Computed values

* NbTaCN (R3m), under biaxial strain of +2% in the (0001) plane: DFT (PBEsol) volume per atom 11.1 Å³ per atom
* Al₃Ni₅ (Cmmm), under biaxial strain of -1% in the (001) plane: EAM (force field) volume per atom 11.1 Å³ per atom
* AuAgS (Cmcm): MACE-MPA-0+D3(BJ) (machine-learned potential) volume per atom 19.7 Å³ per atom
* rock-salt CsBr (Fm-3m): DFT (PBE) volume per atom 50.4 Å³ per atom
* PbS₂ (I4/mcm), under biaxial strain of +1% in the (100) plane: SCAN volume per atom 23.7 Å³ per atom
* NbSi₂ (Fm3̄m): PBE+rVV10L volume per atom 18.4 Å³ per atom; vs lab value: NbSi2 (P6222): volume = 14.60 Å³/atom (diffraction)
* defect chalcopyrite Ga₂CdTe₄ (I4̄): DFT (r2SCAN) volume per atom 32.8 Å³ per atom; vs lab value: volume = 31.32 Å³/atom (diffraction)
* ZnSn₄Te₅ (I4/mmm): MACE-MPA-0 (machine-learned potential) volume per atom 31.2 Å³ per atom
* GaSb: DFT-LDA volume per atom 27.8 Å³ per atom
* FeTa₃S₆ (P6₃22), uniaxially strained by -0.5% along [0001]: PET-OMat-S (machine-learned potential) volume per atom 16.6 Å³ per atom
* FeO (Fm3̄m), initial space group I4/mmm: CHGNet 0.3.0 (machine-learned potential) volume per atom 10.6 Å³ per atom; vs lab value: volume = 10.12 Å³/atom (298 K, diffraction)
* Al₃GaIn₄N₈ (Cm), under biaxial strain of -0.5% in the (001) plane: PET-OMat-S (machine-learned potential) volume per atom 13.3 Å³ per atom
* Mo₃WTe₈ (P6̄m2), uniaxially strained by +3% along [11̄00]: rVV10 volume per atom 27.0 Å³ per atom
* HfNiSi2 (Pmn21), +0.5% biaxial strain in the (001) plane: CHGNet 0.3.0 (machine-learned potential) volume per atom 14.4 Å³ per atom
* InGa5As3Bi3 (P3m1): PET-OMat-S+D3(BJ) (machine-learned potential) volume per atom 28.5 Å³ per atom
* W3NbS8 (P-6m2): PBE+D3(BJ) volume per atom 17.6 Å³ per atom
* Ir₆NbBaSi₄ (P6/mmm): DFT (PBEsol) volume per atom 16.1 Å³ per atom
* chalcopyrite InCuSe₂, uniaxially strained by -2% along [001]: MACE-MPA-0+D3(BJ) (machine-learned potential) volume per atom 24.3 Å³ per atom; vs lab value: unstrained InCuSe2 (I-42d): volume = 24.30 Å³/atom (293 K, diffraction)
* SrBaHfZrO6 (P4/mmm): DFT (r2SCAN) volume per atom 14.4 Å³ per atom
* Rb2SnCl6 (Fm-3m), at 1 GPa: DFT (PBEsol) volume per atom 26.9 Å³ per atom; vs lab value: Rb2SnCl6 (Fm-3m) at ambient pressure: volume = 28.94 Å³/atom (diffraction)
* Cu₁₁Ag₃Co₂ (P3m1), uniaxially strained by -0.8% along [0001]: DFT-LDA volume per atom 11.9 Å³ per atom
* cubic ZrBaO₃, uniaxially strained by +1.2% along [111]: PET-MAD-S 1.6 (machine-learned potential) volume per atom 14.9 Å³ per atom; vs lab value: unstrained ZrBaO3 (Pm-3m): volume = 14.73 Å³/atom (diffraction)
* AlN, uniaxially strained by -0.75% along [112̄0]: PET-OMat-S (machine-learned potential) volume per atom 10.6 Å³ per atom; vs lab value: unstrained AlN (P63mc): volume = 10.43 Å³/atom (diffraction)
* Bi₃Ga₂In (P3m1), under biaxial strain of +1.6% in the (0001) plane: DFT (PBE) volume per atom 36.3 Å³ per atom
* ScLiF₄ (R3̄m), external pressure of 2.5 GPa: DFT (PBE) volume per atom 11.0 Å³ per atom
* TiZrHf₂O₈ (I4̄2m), uniaxially strained by -1% along [110]: DFT (r2SCAN) volume per atom 10.9 Å³ per atom
* gamma-Nb₄N₃ (I4/mmm), under biaxial strain of +1% in the (001) plane: DFT (PBEsol) volume per atom 11.8 Å³ per atom
* 4H-Ag (P63/mmc), started as P63/mmc: PBE+D2 volume per atom 17.6 Å³ per atom; vs lab value: volume = 18.04 Å³/atom (diffraction)
* Ti₃C₂ (R3m), under biaxial strain of +3% in the (0001) plane: DFT (PBE) volume per atom 12.7 Å³ per atom
* BaPbH6 (R-3m), at 4 GPa: DFT (PBEsol) volume per atom 11.9 Å³ per atom
* CaF₂ (Pnma): PET-OMat-S (machine-learned potential) volume per atom 13.0 Å³ per atom; vs lab value: CaF2 (Fm-3m): volume = 13.50 Å³/atom (100 K, diffraction)
* TiSnC₂ (R3̄m): DFT (PBEsol) volume per atom 11.6 Å³ per atom